Relaxed structures from a DFT study of Er on Al's site in AlP (F-43m)

They can include metastable forms and reference structures, such as a clean host or a free molecule. Learned potentials proposed many of the starting structures, and made any amorphous part.

A periodic cell (Al26ErP27), relaxed in r2SCAN:
54
Lattice="-8.2175 0 8.2175 0 8.2175 8.2175 -8.2175 8.2175 0" pbc="T T T"
Al -2.742 2.751 0.01
Al -5.484 2.755 2.735
Al -2.778 0.02 2.774
Al -8.224 5.441 2.788
P -4.111 4.125 4.106
P -6.853 6.864 4.103
P -9.592 9.601 4.109
Al -5.443 0.02 5.44
Al -8.21 2.751 5.477
Al -2.738 2.755 5.477
Al -10.955 5.477 5.48
Al -5.48 5.493 5.475
Al -8.223 8.226 5.478
Al -5.478 10.955 5.479
P -6.847 4.128 6.844
P -9.59 6.856 6.845
P -4.112 6.862 6.848
P -12.323 9.602 6.841
P -6.852 9.595 6.848
P -9.585 12.347 6.849
Al -5.466 2.764 8.205
Al -13.646 5.441 8.213
Al -2.789 5.444 8.214
Al -8.218 5.489 8.217
Al -10.956 8.226 8.212
Al -5.482 8.225 8.221
Al -8.22 10.964 8.215
Er -8.187 16.295 8.249
P -9.59 4.128 9.588
P -12.329 6.863 9.583
P -6.846 6.854 9.589
P -9.586 9.595 9.583
P -4.117 9.601 9.59
P -12.339 12.312 9.589
P -6.856 12.348 9.58
P -14.97 9.714 9.68
P -9.763 14.909 9.755
Al -8.228 2.763 10.968
Al -10.958 5.493 10.956
Al -5.479 5.478 10.956
Al -13.676 8.238 10.975
Al -8.214 8.225 10.954
Al -10.956 10.954 10.957
P -9.586 6.863 12.325
P -12.319 9.593 12.334
P -6.847 9.601 12.321
P -15.063 12.312 12.313
P -9.589 12.306 12.347
P -12.325 15.069 12.327
Al -8.219 5.445 13.647
Al -10.963 8.235 13.691
P -14.896 14.909 14.891
P -9.653 9.68 15.002
P -12.306 12.306 15.065

A periodic cell (Al26ErP27, charge +2), relaxed in r2SCAN with forces of up to 0.23 eV/Å left:
54
Lattice="-8.2175 0 8.2175 0 8.2175 8.2175 -8.2175 8.2175 0" pbc="T T T"
Al -5.511 2.935 2.708
Al -5.479 8.201 2.736
Al -8.215 10.865 2.658
Al -2.874 0.275 2.87
Al -8.271 5.476 2.934
P -4.108 4.223 4.11
P -6.872 6.893 4.163
P -9.594 9.695 4.196
Al -5.347 0.279 5.35
Al -2.705 2.936 5.512
Al -10.9 5.445 5.536
Al -5.515 5.498 5.516
Al -2.736 8.203 5.482
Al -8.234 8.264 5.522
P -12.235 9.698 6.845
P -6.86 4.081 6.862
P -9.572 6.863 6.864
P -4.166 6.895 6.87
P -6.874 9.663 6.871
P -9.521 12.576 6.912
Al -13.501 5.474 8.166
Al -8.218 5.458 8.217
Al -10.911 8.264 8.204
Al -5.525 8.266 8.232
Al -13.772 10.87 8.221
Al -2.658 10.865 8.217
Al -8.218 11.064 8.217
Er -8.213 15.587 8.22
Al -2.932 5.481 8.271
P -15.128 9.414 9.519
P -6.912 12.572 9.524
P -9.574 4.081 9.575
P -12.27 6.891 9.564
P -6.864 6.862 9.571
P -9.561 9.663 9.562
P -4.2 9.697 9.591
P -12.406 12.229 9.608
P -10.035 14.915 10.038
Al -5.535 5.448 10.901
Al -10.918 5.497 10.922
Al -8.201 8.265 10.912
Al -10.973 10.927 10.975
P -6.844 9.697 12.239
P -15.046 12.224 12.243
P -9.563 6.894 12.272
P -12.325 9.546 12.326
P -12.329 14.971 12.33
P -9.606 12.227 12.408
Al -8.16 5.478 13.5
Al -13.677 10.926 13.678
Al -8.22 10.867 13.779
P -14.612 14.913 14.615
P -12.244 12.225 15.047
P -9.519 9.41 15.134

A periodic cell (Al26ErP27, charge -2), relaxed in r2SCAN with forces of up to 0.11 eV/Å left:
54
Lattice="-8.2175 0 8.2175 0 8.2175 8.2175 -8.2175 8.2175 0" pbc="T T T"
Er -8.181 8.152 0.04
Al -0.001 2.757 2.759
Al -8.201 5.431 2.774
Al -10.959 8.214 2.76
Al -5.474 8.194 2.753
P -4.104 4.101 4.114
P -6.848 6.846 4.113
P -9.574 9.583 4.119
Al -8.208 2.746 5.484
Al -10.933 5.472 5.503
Al -5.483 5.476 5.49
Al -13.683 8.215 5.468
Al -8.2 8.208 5.498
Al -2.721 8.197 5.486
Al -10.939 10.935 5.496
Al -8.222 13.647 5.456
P -6.834 4.116 6.844
P -6.828 9.601 6.838
P -4.099 6.843 6.857
P -9.571 6.857 6.868
P -12.322 9.58 6.862
P -9.574 12.316 6.862
Al -10.945 2.748 8.222
Al -5.468 2.754 8.22
Al -8.209 5.462 8.226
Al -10.934 8.21 8.237
Al -5.483 8.212 8.213
Al -8.206 10.931 8.228
Al -10.967 13.651 8.215
Al -5.459 13.656 8.228
P -9.59 4.116 9.602
P -12.325 6.845 9.586
P -6.848 6.86 9.58
P -9.591 9.601 9.61
P -4.099 9.584 9.584
P -12.335 12.32 9.592
P -6.846 12.323 9.586
P -14.937 9.725 9.724
P -9.719 14.896 9.738
Al -5.488 5.474 10.944
Al -10.943 5.476 10.956
Al -8.218 8.21 10.954
Al -5.486 10.936 10.952
Al -10.952 10.956 10.98
P -9.576 6.843 12.333
P -12.315 9.56 12.338
P -6.85 9.587 12.33
P -15.058 12.329 12.307
P -12.32 15.065 12.333
P -9.58 12.322 12.364
Al -13.685 10.957 13.688
P -14.928 14.901 14.923
P -9.671 9.688 14.977
P -12.3 12.319 15.073

A periodic cell (Al26ErP27, charge -1, atomic moments summing to 0.2 μB), relaxed in r2SCAN:
54
Lattice="-8.2175 0 8.2175 0 8.2175 8.2175 -8.2175 8.2175 0" pbc="T T T"
Al -5.444 5.444 0
Al -5.472 8.222 2.749
Al -2.767 0.016 2.766
Al -8.217 5.441 2.78
P -4.112 4.123 4.106
P -6.855 6.862 4.103
P -9.587 9.6 4.11
Al -5.455 0.016 5.446
Al -0.006 5.443 5.436
Al -2.736 2.744 5.481
Al -8.214 2.751 5.48
Al -10.945 5.479 5.49
Al -5.489 5.494 5.48
Al -8.215 8.225 5.483
P -6.844 4.127 6.84
P -4.11 6.859 6.849
P -12.327 9.598 6.848
P -6.846 9.605 6.841
P -9.585 12.339 6.85
P -9.584 6.865 6.854
Al -10.952 2.752 8.222
Al -5.473 2.764 8.209
Al -2.776 5.445 8.211
Al -8.217 5.481 8.217
Al -10.949 8.225 8.221
Al -5.487 8.225 8.212
Al -8.218 10.957 8.217
Er -8.185 16.313 8.25
P -9.593 4.127 9.592
P -12.331 6.861 9.58
P -6.851 6.864 9.581
P -9.591 9.605 9.591
P -4.112 9.6 9.583
P -12.342 12.32 9.587
P -6.854 12.342 9.581
P -14.961 9.721 9.693
P -9.754 14.905 9.751
Al -10.953 5.493 10.949
Al -5.488 5.481 10.946
Al -5.488 10.962 10.949
Al -8.225 2.764 10.966
Al -8.22 8.224 10.95
Al -10.957 10.96 10.965
P -9.585 6.859 12.325
P -12.321 9.58 12.332
P -6.852 9.602 12.321
P -15.063 12.324 12.306
P -12.325 15.069 12.327
P -9.588 12.317 12.354
Al -10.953 8.221 13.696
Al -13.693 10.96 13.69
P -14.906 14.906 14.895
P -9.66 9.682 14.992
P -12.302 12.315 15.066

A periodic cell (Al26ErP27, charge +1, atomic moments summing to 0.7 μB), relaxed in r2SCAN:
54
Lattice="-8.2175 0 8.2175 0 8.2175 8.2175 -8.2175 8.2175 0" pbc="T T T"
Al -5.491 2.827 2.728
Al -2.823 0.136 2.82
Al -8.237 5.438 2.859
P -4.109 4.166 4.108
P -6.864 6.874 4.125
P -9.588 9.648 4.139
Al -5.396 0.136 5.397
Al -8.215 2.71 5.523
Al -2.728 2.826 5.488
Al -10.933 5.486 5.503
Al -5.494 5.497 5.49
Al -8.226 8.249 5.492
Al -2.744 8.218 5.475
P -12.293 9.649 6.847
P -6.855 4.12 6.852
P -9.581 6.874 6.854
P -4.132 6.873 6.859
P -6.859 9.627 6.856
P -9.565 12.43 6.868
Al -10.914 2.712 8.223
Al -5.513 2.723 8.213
Al -13.576 5.439 8.201
Al -2.856 5.444 8.23
Al -8.218 5.489 8.217
Al -10.942 8.249 8.209
Al -5.495 8.248 8.223
Al -8.219 11.003 8.216
Er -8.2 15.96 8.236
P -9.582 4.12 9.581
P -12.308 6.875 9.572
P -6.856 6.874 9.58
P -15.049 9.572 9.599
P -9.578 9.627 9.577
P -4.146 9.648 9.587
P -12.378 12.278 9.607
P -6.873 12.431 9.563
P -9.905 14.879 9.903
Al -8.219 2.721 10.92
Al -10.944 5.498 10.942
Al -5.501 5.488 10.933
Al -8.211 8.248 10.941
Al -13.684 8.222 10.968
Al -10.965 10.945 10.968
P -9.575 6.874 12.305
P -12.322 9.574 12.33
P -6.848 9.646 12.292
P -15.045 12.278 12.273
P -12.326 15.05 12.327
P -9.606 12.271 12.386
Al -8.202 5.445 13.579
Al -13.686 10.945 13.686
P -14.749 14.879 14.749
P -12.268 12.271 15.047
P -9.588 9.551 15.069

A periodic cell (Al63ErP64), relaxed in r2SCAN:
128
Lattice="-10.9567 0 10.9567 0 10.9567 10.9567 -10.9567 10.9567 0" pbc="T T T"
Al -5.482 2.738 2.743
Al -8.217 5.476 2.74
Al -2.739 5.481 2.74
Al -8.18 10.958 2.776
Al -10.955 13.727 2.774
P -4.11 4.111 4.108
P -6.849 6.851 4.107
P -9.59 9.585 4.11
P -12.331 12.324 4.109
Al -8.214 2.738 5.475
Al -2.743 2.739 5.48
Al -5.479 5.48 5.477
Al -8.22 8.215 5.481
Al -5.476 10.949 5.48
Al -10.96 10.954 5.481
Al -8.216 13.689 5.479
Al -10.955 16.427 5.476
P -6.848 4.111 6.846
P -9.589 6.843 6.846
P -4.109 6.85 6.847
P -12.328 9.585 6.849
P -6.848 9.584 6.847
P -15.07 12.324 6.843
P -9.589 12.324 6.849
P -12.329 15.066 6.845
Al -5.475 2.739 8.213
Al -8.217 5.48 8.217
Al -2.741 5.476 8.215
Al -10.957 8.213 8.217
Al -5.483 8.213 8.219
Al -13.699 10.956 8.214
Al -8.218 10.953 8.218
Al -2.77 10.954 8.187
Al -10.96 13.694 8.215
Al -5.475 13.687 8.22
Al -8.212 16.42 8.214
P -9.584 4.108 9.586
P -12.326 6.844 9.587
P -6.846 6.843 9.59
P -15.064 9.584 9.585
P -9.587 9.584 9.588
P -4.111 9.583 9.589
P -17.803 12.324 9.582
P -12.327 12.324 9.586
P -6.849 12.323 9.589
P -15.068 15.067 9.584
P -9.587 15.06 9.587
P -12.325 17.804 9.587
Al -10.956 5.475 10.958
Al -13.696 8.213 10.956
Al -8.217 8.213 10.957
Al -16.431 10.954 10.953
Al -10.956 10.954 10.957
Al -5.481 10.953 10.96
Al -19.138 13.727 10.958
Al -13.698 13.694 10.953
Al -8.216 13.694 10.959
Al -2.769 13.722 10.958
Al -16.437 16.427 10.958
Al -10.957 16.427 10.956
Al -5.473 16.424 10.957
Al -13.744 19.124 10.963
Er -10.946 21.857 10.968
P -12.327 4.109 12.329
P -15.067 6.843 12.324
P -9.586 6.844 12.327
P -17.803 9.585 12.323
P -12.325 9.584 12.326
P -6.849 9.584 12.328
P -15.063 12.324 12.324
P -9.586 12.324 12.327
P -4.111 12.323 12.332
P -17.785 15.077 12.328
P -12.327 15.06 12.326
P -6.847 15.065 12.329
P -15.091 17.772 12.334
P -9.589 17.804 12.324
P -20.414 12.456 12.455
P -12.482 20.388 12.48
Al -16.432 8.214 13.694
Al -10.956 8.213 13.697
Al -13.695 10.953 13.696
Al -8.215 10.955 13.699
Al -16.433 13.689 13.697
Al -10.954 13.694 13.698
Al -19.174 16.428 13.696
Al -13.7 16.421 13.701
Al -10.965 19.124 13.745
Al -16.441 19.165 13.7
Al -13.742 21.904 13.741
P -12.323 6.842 15.068
P -15.066 9.584 15.066
P -9.585 9.584 15.065
P -17.783 12.322 15.086
P -12.324 12.323 15.065
P -6.844 12.323 15.07
P -20.542 15.077 15.084
P -15.064 15.051 15.07
P -9.585 15.065 15.067
P -17.804 17.792 15.066
P -12.332 17.771 15.093
P -15.089 20.531 15.091
Al -13.694 8.214 16.431
Al -10.953 10.953 16.433
Al -13.693 13.687 16.439
Al -16.433 16.423 16.437
Al -10.956 16.425 16.44
Al -19.17 19.165 16.429
Al -13.698 19.164 16.443
Al -16.434 21.905 16.435
P -12.324 9.583 17.803
P -15.081 12.319 17.789
P -9.582 12.323 17.803
P -17.801 15.051 17.806
P -12.324 15.074 17.791
P -20.535 17.773 17.779
P -15.062 17.791 17.808
P -17.779 20.531 17.781
Al -10.956 13.721 19.145
Al -21.906 19.124 19.126
Al -19.128 21.904 19.129
Al -13.693 16.425 19.177
Al -16.427 19.164 19.172
P -12.443 12.442 20.428
P -20.389 20.387 20.389
P -15.08 15.074 20.546
P -17.777 17.771 20.538
Al -19.125 19.124 21.906

A periodic cell (Al63ErP64, charge +1, atomic moments summing to 0.5 μB), relaxed in r2SCAN:
128
Lattice="-10.9567 0 10.9567 0 10.9567 10.9567 -10.9567 10.9567 0" pbc="T T T"
Al -5.471 5.471 0.005
Al -5.479 2.741 2.741
Al -8.215 5.478 2.741
Al -5.473 8.212 2.738
Al -2.79 0.005 2.79
Al -10.961 8.172 2.788
Al -8.184 10.954 2.772
Al -10.952 13.72 2.77
P -4.107 4.108 4.108
P -6.847 6.846 4.11
P -9.588 9.58 4.112
P -12.327 12.324 4.112
Al -5.478 0.01 5.479
Al -8.215 2.741 5.478
Al -2.74 2.741 5.48
Al -10.952 5.471 5.485
Al -5.477 5.477 5.479
Al -0.003 5.471 5.473
Al -13.696 8.213 5.489
Al -8.219 8.212 5.483
Al -2.736 8.212 5.474
Al -5.478 10.943 5.479
Al -10.959 10.953 5.481
Al -8.217 13.686 5.48
P -6.848 4.108 6.85
P -4.108 6.846 6.848
P -15.064 12.328 6.849
P -12.327 15.063 6.849
P -9.588 6.843 6.853
P -12.327 9.583 6.853
P -6.85 9.578 6.85
P -9.588 12.318 6.85
Al -8.167 0.005 8.167
Al -5.476 2.741 8.216
Al -8.22 5.476 8.221
Al -2.74 5.477 8.217
Al -16.424 8.213 8.217
Al -10.958 8.214 8.222
Al -5.482 8.212 8.22
Al -13.694 10.961 8.219
Al -8.218 10.951 8.22
Al -2.771 10.955 8.185
Al -10.955 13.698 8.216
Al -5.479 13.686 8.218
Al -8.211 16.424 8.212
P -9.586 4.098 9.587
P -12.326 6.837 9.587
P -6.852 6.843 9.589
P -15.06 9.583 9.586
P -9.59 9.583 9.591
P -4.112 9.58 9.588
P -17.801 12.324 9.585
P -12.325 12.329 9.588
P -6.849 12.318 9.589
P -15.064 15.063 9.586
P -9.586 15.064 9.588
P -12.327 17.805 9.587
Al -10.956 5.469 10.957
Al -5.484 5.471 10.953
Al -19.125 8.172 10.952
Al -13.691 8.214 10.955
Al -8.221 8.214 10.959
Al -2.788 8.172 10.961
Al -16.432 10.953 10.954
Al -10.956 10.962 10.957
Al -5.48 10.952 10.96
Al -19.142 13.72 10.961
Al -13.697 13.698 10.958
Al -8.215 13.698 10.956
Al -2.769 13.72 10.952
Al -10.956 16.437 10.957
Er -10.953 21.828 10.961
P -12.326 4.098 12.327
P -15.06 6.843 12.325
P -9.587 6.837 12.326
P -17.801 9.58 12.325
P -12.322 9.583 12.323
P -6.852 9.583 12.328
P -15.063 12.318 12.325
P -9.588 12.329 12.326
P -4.112 12.324 12.328
P -17.786 15.072 12.331
P -12.326 15.064 12.327
P -6.848 15.063 12.328
P -15.094 17.77 12.336
P -9.586 17.805 12.328
P -20.423 12.439 12.446
P -12.494 20.386 12.493
Al -13.692 5.476 13.693
Al -10.954 8.214 13.692
Al -5.488 8.213 13.697
Al -13.693 10.951 13.695
Al -8.218 10.961 13.695
Al -16.433 13.686 13.696
Al -10.957 13.698 13.698
Al -19.174 16.429 13.696
Al -13.702 16.424 13.702
P -12.324 6.843 15.061
P -15.063 9.578 15.064
P -9.585 9.583 15.061
P -17.784 12.316 15.086
P -12.324 12.318 15.064
P -6.849 12.328 15.065
P -15.068 15.048 15.068
P -20.539 15.072 15.084
P -9.585 15.063 15.065
P -17.804 17.79 15.066
P -12.336 17.769 15.095
P -15.092 20.526 15.093
Al -8.216 8.213 16.425
Al -10.953 10.952 16.433
Al -13.695 13.686 16.434
Al -16.435 16.425 16.435
P -12.325 9.581 17.802
P -15.085 12.317 17.785
P -9.585 12.324 17.801
P -17.802 15.048 17.803
P -12.33 15.072 17.787
P -20.533 17.77 17.776
P -15.066 17.79 17.804
P -17.777 20.526 17.778
Al -10.961 13.719 19.144
Al -21.909 19.128 19.126
Al -13.695 16.429 19.174
P -12.444 12.436 20.426
P -20.377 20.386 20.377
P -15.083 15.072 20.54
P -17.775 17.769 20.534

A periodic cell (Al26ErP27), relaxed in HSE06 with forces of up to 0.15 eV/Å left:
54
Lattice="-8.2175 0 8.2175 0 8.2175 8.2175 -8.2175 8.2175 0" pbc="T T T"
Al -5.48 2.752 2.738
Al -2.783 0.015 2.779
P -4.111 4.128 4.106
P -6.855 6.86 4.101
P -9.591 9.602 4.105
Al -5.438 0.015 5.436
Al -8.214 2.757 5.472
Al -2.742 2.751 5.475
Al -10.951 5.478 5.485
Al -5.481 5.495 5.475
Al -8.223 8.226 5.476
Al -5.479 10.954 5.481
P -6.844 4.126 6.842
P -9.585 6.859 6.849
P -4.108 6.857 6.85
P -12.328 9.602 6.844
P -9.589 12.344 6.845
P -6.854 9.594 6.851
Al -10.965 2.757 8.223
Al -5.462 2.768 8.211
Al -13.645 5.436 8.209
Al -2.789 5.44 8.22
Al -8.218 5.483 8.217
Al -10.958 8.225 8.212
Al -5.478 8.224 8.22
Al -8.22 10.967 8.216
Er -8.194 16.313 8.24
P -9.593 4.126 9.592
P -12.333 6.861 9.581
P -6.851 6.858 9.585
P -9.584 9.593 9.582
P -4.112 9.602 9.589
P -12.339 12.314 9.594
P -6.851 12.345 9.584
P -14.946 9.723 9.704
P -9.769 14.906 9.762
Al -8.221 2.768 10.972
Al -10.959 5.496 10.955
Al -5.484 5.48 10.951
Al -13.665 8.233 10.987
Al -8.215 8.224 10.957
Al -10.953 10.954 10.956
Al -8.228 13.653 11.007
P -9.584 6.857 12.328
P -12.319 9.6 12.334
P -6.846 9.602 12.325
P -15.058 12.314 12.314
P -9.593 12.308 12.347
P -12.326 15.059 12.326
Al -8.213 5.44 13.647
Al -10.974 8.228 13.679
P -14.888 14.906 14.885
P -9.682 9.696 14.973
P -12.307 12.308 15.06

A periodic cell (Al26ErP27, charge +1, net moment 1 μB), relaxed in HSE06:
54
Lattice="-8.2175 0 8.2175 0 8.2175 8.2175 -8.2175 8.2175 0" pbc="T T T"
Al -5.497 2.828 2.721
Al -2.825 0.149 2.822
Al -8.227 5.438 2.86
P -4.109 4.157 4.107
P -6.857 6.879 4.125
P -9.584 9.648 4.148
Al -5.393 0.147 5.393
Al -8.213 2.71 5.522
Al -2.72 2.83 5.495
Al -10.935 5.477 5.499
Al -5.488 5.498 5.486
Al -8.227 8.241 5.497
P -6.849 4.12 6.847
P -12.283 9.648 6.849
P -9.582 6.86 6.852
P -4.128 6.879 6.855
P -6.855 9.621 6.853
P -9.557 12.429 6.877
Al -10.915 2.713 8.223
Al -5.512 2.72 8.209
Al -13.577 5.441 8.209
Al -2.857 5.443 8.225
Al -8.217 5.479 8.217
Al -10.936 8.241 8.208
Al -5.498 8.24 8.225
Al -8.219 10.992 8.216
Er -8.201 15.947 8.238
P -9.587 4.12 9.586
P -12.308 6.879 9.578
P -6.852 6.86 9.581
P -15.053 9.578 9.596
P -9.58 9.621 9.58
P -4.152 9.649 9.582
P -12.377 12.276 9.602
P -6.879 12.427 9.556
P -9.92 14.869 9.92
Al -8.222 2.72 10.921
Al -10.946 5.499 10.947
Al -5.497 5.48 10.936
Al -8.208 8.24 10.937
Al -13.685 8.231 10.966
Al -10.962 10.947 10.965
P -9.579 6.88 12.308
P -12.324 9.583 12.329
P -6.852 9.647 12.285
P -15.05 12.277 12.274
P -12.324 15.051 12.327
P -9.598 12.272 12.382
Al -8.207 5.444 13.577
Al -10.961 8.23 13.692
Al -13.687 10.948 13.69
P -14.736 14.873 14.736
P -9.586 9.558 15.071
P -12.272 12.275 15.054

A periodic cell (Al26ErP27, charge +2), relaxed in HSE06:
54
Lattice="-8.2175 0 8.2175 0 8.2175 8.2175 -8.2175 8.2175 0" pbc="T T T"
Al -5.521 2.943 2.697
Al -8.216 10.862 2.651
Al -2.882 0.313 2.878
Al -8.272 5.471 2.939
P -4.108 4.21 4.109
P -6.864 6.896 4.152
P -9.584 9.704 4.208
Al -5.338 0.316 5.34
Al -2.694 2.945 5.522
Al -10.892 5.431 5.544
Al -5.511 5.498 5.511
Al -8.229 8.255 5.522
P -6.857 4.086 6.857
P -9.572 6.859 6.864
P -4.155 6.898 6.862
P -12.224 9.707 6.854
P -6.871 9.657 6.868
P -9.512 12.58 6.922
Al -13.497 5.471 8.165
Al -8.218 5.455 8.218
Al -10.911 8.257 8.208
Al -5.524 8.257 8.227
Al -13.782 10.865 8.219
Al -2.649 10.861 8.217
Al -8.217 11.053 8.217
Er -8.212 15.574 8.222
Al -2.935 5.477 8.273
P -15.141 9.411 9.508
P -6.921 12.575 9.514
P -9.578 4.085 9.578
P -12.28 6.896 9.572
P -6.864 6.859 9.57
P -9.565 9.658 9.566
P -4.211 9.706 9.581
P -12.408 12.221 9.6
P -10.071 14.921 10.075
Al -5.542 5.433 10.893
Al -10.922 5.497 10.926
Al -13.702 8.22 10.949
Al -8.206 8.256 10.912
Al -10.973 10.926 10.975
P -6.854 9.705 12.227
P -15.054 12.219 12.242
P -9.571 6.899 12.281
P -12.325 9.55 12.327
P -12.328 14.954 12.329
P -9.598 12.219 12.412
Al -8.16 5.475 13.497
Al -10.947 8.221 13.707
Al -13.679 10.926 13.679
Al -8.219 10.861 13.788
P -14.575 14.92 14.578
P -9.507 9.406 15.149
P -12.243 12.218 15.054

A periodic cell (Al26ErP27, charge -2), relaxed in HSE06 with forces of up to 0.17 eV/Å left:
54
Lattice="-8.2175 0 8.2175 0 8.2175 8.2175 -8.2175 8.2175 0" pbc="T T T"
Er -8.184 8.158 0.033
Al -8.2 5.431 2.774
Al -10.965 8.209 2.766
Al -5.47 8.194 2.757
P -4.104 4.1 4.115
P -6.848 6.846 4.115
P -9.575 9.584 4.113
Al -8.209 2.752 5.478
Al -10.931 5.467 5.504
Al -5.484 5.478 5.49
Al -8.203 8.211 5.495
Al -2.728 8.193 5.481
Al -10.939 10.932 5.493
Al -8.221 13.65 5.458
P -6.831 4.114 6.844
P -6.831 9.598 6.841
P -4.101 6.84 6.859
P -9.572 6.857 6.868
P -12.327 9.582 6.86
P -9.579 12.315 6.857
Al -10.949 2.752 8.222
Al -8.209 5.46 8.225
Al -10.937 8.213 8.234
Al -5.482 8.213 8.215
Al -8.21 10.934 8.225
Al -13.682 10.976 8.226
Al -10.964 13.654 8.218
Al -5.459 13.654 8.231
P -9.59 4.115 9.605
P -12.323 6.845 9.586
P -6.848 6.858 9.581
P -9.589 9.596 9.607
P -4.097 9.584 9.587
P -12.33 12.322 9.593
P -6.846 12.317 9.588
P -14.92 9.738 9.742
P -9.733 14.886 9.755
Al -5.489 5.47 10.946
Al -10.942 5.477 10.955
Al -8.216 8.211 10.957
Al -5.485 10.934 10.952
Al -16.431 10.98 10.981
Al -10.948 10.954 10.977
P -9.577 6.841 12.33
P -12.314 9.564 12.338
P -6.845 9.588 12.332
P -15.057 12.329 12.314
P -12.319 15.057 12.334
P -9.579 12.323 12.358
Al -13.686 10.956 13.693
Al -13.677 16.427 13.681
P -14.91 14.887 14.909
P -9.695 9.706 14.952
P -12.303 12.319 15.075

A periodic cell (Al26ErP27, charge -1, net moment 1 μB), relaxed in HSE06 with forces of up to 0.15 eV/Å left:
54
Lattice="-8.2175 0 8.2175 0 8.2175 8.2175 -8.2175 8.2175 0" pbc="T T T"
Al -5.448 5.447 0.001
Al -2.77 0.01 2.769
Al -8.214 5.444 2.777
Al -5.468 8.214 2.755
P -4.112 4.12 4.105
P -6.858 6.86 4.109
P -9.588 9.6 4.106
Al -5.451 0.01 5.445
Al -8.217 2.757 5.474
Al -10.947 5.475 5.489
Al -5.487 5.493 5.479
Al -8.217 8.227 5.484
Al -2.744 8.214 5.47
Al -10.953 10.96 5.481
P -6.842 4.125 6.839
P -12.33 9.599 6.847
P -6.843 9.604 6.841
P -9.586 12.337 6.85
P -9.584 6.861 6.852
P -4.112 6.856 6.851
Al -10.958 2.757 8.217
Al -5.469 2.768 8.215
Al -2.774 5.447 8.214
Al -8.217 5.478 8.218
Al -10.95 8.226 8.218
Al -5.485 8.226 8.215
Al -8.218 10.955 8.217
Er -8.188 16.333 8.246
P -9.595 4.125 9.594
P -12.328 6.859 9.578
P -6.851 6.862 9.582
P -9.593 9.604 9.592
P -4.108 9.6 9.585
P -12.338 12.322 9.587
P -6.854 12.338 9.58
P -14.94 9.732 9.716
P -9.761 14.898 9.76
Al -5.487 5.478 10.947
Al -5.489 10.96 10.948
Al -8.22 2.769 10.97
Al -10.954 5.494 10.95
Al -8.218 8.226 10.951
Al -10.958 10.961 10.966
P -9.583 6.857 12.322
P -12.322 9.58 12.33
P -6.85 9.601 12.325
P -15.063 12.326 12.311
P -9.586 12.321 12.348
P -12.326 15.065 12.327
Al -8.222 5.444 13.655
Al -13.69 10.961 13.69
P -14.898 14.899 14.886
P -9.685 9.696 14.965
P -12.308 12.319 15.068

A periodic cell (Al26ErP27), relaxed in DD-RSH-CAM:
54
Lattice="-8.2175 0 8.2175 0 8.2175 8.2175 -8.2175 8.2175 0" pbc="T T T"
Al -5.482 2.753 2.736
Al -2.779 0.015 2.775
Al -8.226 5.439 2.788
P -4.111 4.127 4.106
P -6.853 6.862 4.103
P -9.591 9.601 4.107
Al -5.442 0.015 5.439
Al -8.214 2.754 5.472
Al -2.739 2.752 5.477
Al -10.954 5.476 5.481
Al -5.482 5.492 5.477
Al -8.223 8.225 5.477
Al -5.476 10.955 5.478
P -6.847 4.124 6.845
P -9.589 6.856 6.846
P -4.11 6.859 6.849
P -12.326 9.601 6.843
P -6.85 9.595 6.847
P -9.586 12.344 6.848
Al -10.964 2.755 8.223
Al -5.463 2.765 8.211
Al -13.647 5.439 8.211
Al -2.787 5.442 8.218
Al -8.218 5.486 8.217
Al -10.957 8.225 8.213
Al -5.48 8.224 8.22
Al -8.219 10.962 8.216
Er -8.194 16.316 8.241
P -9.59 4.124 9.589
P -12.33 6.861 9.582
P -6.847 6.855 9.588
P -9.587 9.595 9.585
P -4.113 9.601 9.589
P -12.338 12.315 9.588
P -6.854 12.346 9.582
P -14.95 9.723 9.7
P -9.764 14.907 9.758
Al -8.222 2.764 10.971
Al -10.957 5.492 10.954
Al -5.48 5.477 10.955
Al -13.67 8.234 10.982
Al -8.214 8.224 10.956
Al -10.957 10.955 10.959
P -9.585 6.859 12.327
P -12.32 9.592 12.333
P -6.846 9.601 12.323
P -15.064 12.315 12.314
P -9.588 12.31 12.345
P -12.326 15.067 12.327
Al -8.215 5.442 13.648
Al -10.97 8.23 13.683
P -14.893 14.907 14.889
P -9.68 9.697 14.975
P -12.308 12.309 15.065

A periodic cell (Al26ErP27, charge +1, net moment 1 μB), relaxed in DD-RSH-CAM with forces of up to 0.14 eV/Å left:
54
Lattice="-8.2175 0 8.2175 0 8.2175 8.2175 -8.2175 8.2175 0" pbc="T T T"
Al -5.497 2.828 2.721
Al -2.827 0.151 2.825
Al -8.226 5.437 2.861
P -4.109 4.157 4.107
P -6.857 6.88 4.125
P -9.584 9.649 4.149
Al -5.39 0.148 5.391
Al -8.212 2.712 5.52
Al -2.72 2.83 5.495
Al -10.935 5.478 5.499
Al -5.488 5.498 5.486
Al -8.227 8.24 5.497
P -6.849 4.121 6.847
P -12.283 9.649 6.849
P -9.582 6.86 6.853
P -4.128 6.88 6.854
P -6.855 9.621 6.853
P -9.557 12.43 6.877
Al -10.917 2.715 8.223
Al -5.51 2.721 8.208
Al -13.575 5.439 8.21
Al -2.859 5.441 8.225
Al -8.217 5.479 8.217
Al -10.936 8.241 8.208
Al -5.498 8.24 8.225
Al -8.219 10.992 8.216
Er -8.2 15.934 8.239
P -9.587 4.121 9.586
P -12.307 6.88 9.579
P -6.853 6.86 9.581
P -15.05 9.584 9.599
P -9.58 9.621 9.58
P -4.153 9.65 9.581
P -12.378 12.276 9.603
P -6.879 12.427 9.556
P -9.93 14.861 9.93
Al -8.222 2.722 10.923
Al -10.946 5.499 10.948
Al -5.497 5.481 10.937
Al -8.208 8.239 10.937
Al -13.684 8.232 10.967
Al -10.962 10.947 10.965
P -9.579 6.881 12.308
P -12.324 9.584 12.329
P -6.852 9.648 12.284
P -15.049 12.278 12.275
P -12.324 15.051 12.326
P -9.6 12.273 12.382
Al -8.208 5.442 13.576
Al -10.962 8.231 13.692
Al -13.688 10.948 13.69
P -14.725 14.864 14.725
P -9.588 9.563 15.068
P -12.272 12.276 15.052
